We ran DFT-PBEsol on orthorhombic GaAl$_{3}$As$_{3}$Sb in Imm2 and found that its formation enthalpy is -0.30 eV/atom.
When rhombohedral CdMnTe$_{2}$ in R3m is calculated with DFT-PBEsol (remark: not the ground state; doubtful: it includes the strain energy of another functional's geometry), the formation enthalpy is -0.12 eV/atom.
We ran PET-OMat-S (machine-learned potential) on CuPt-ordered In$_{0.5}$Ga$_{0.5}$Sb and found that its formation enthalpy is -0.11 eV/atom.
We ran DFT-PBE on rhombohedral Ti$_{3}$GaO$_{6}$ in R3 (remark: doubtful: it includes the strain energy of another functional's geometry) and found that its formation enthalpy is -2.68 eV/atom.
We ran PET-OMAD-S (machine-learned potential) on MgCdZn2Te4 in Pm and found that its formation enthalpy is -0.48 eV/atom.
When tetragonal ordered Hf$_{0.5}$Ti$_{0.5}$O$_{2}$ in P$\bar{4}$m2 is calculated with DFT-PBEsol (remark: doubtful: it includes the strain energy of another functional's geometry), the formation enthalpy is -3.45 eV/atom. As measured, HfTiO4 (orthorhombic alpha-PbO2 type, disordered, Pbcn) has a formation enthalpy of -2034 kJ/mol, or -3.513 eV/atom (powder, 298 K, oxide-melt solution calorimetry with tabulated oxide enthalpies).
We ran PBE+D3(BJ) on trigonal Zr$_{2}$S$_{2}$SeTe in P3m1 and found that its formation enthalpy is -1.38 eV/atom.
We ran PET-OMat-S (machine-learned potential) on Cd3STe2 in P3m1 and found that its formation enthalpy is -0.48 eV/atom.
When BiSb3Se3Te3 in R3m is calculated with PET-MAD-S 1.6+D3(BJ) (machine-learned potential), the formation enthalpy is -0.26 eV/atom.
When tetragonal tungsten diphosphide (WP$_{2}$) in I4/mmm is calculated with MACE-MPA-0 (machine-learned potential) (remark: doubtful: it includes the strain energy of another functional's geometry), the formation enthalpy is -0.04 eV/atom.
When orthorhombic Mn$_{2}$HgTe$_{3}$ in Imm2 is calculated with DFT-PBE (remark: not the ground state), the formation enthalpy is -0.11 eV/atom.
We ran PET-OMat-S+D3(BJ) (machine-learned potential) on trigonal MgCd$_{2}$ZnTe$_{4}$ in P3m1 and found that its formation enthalpy is -0.46 eV/atom.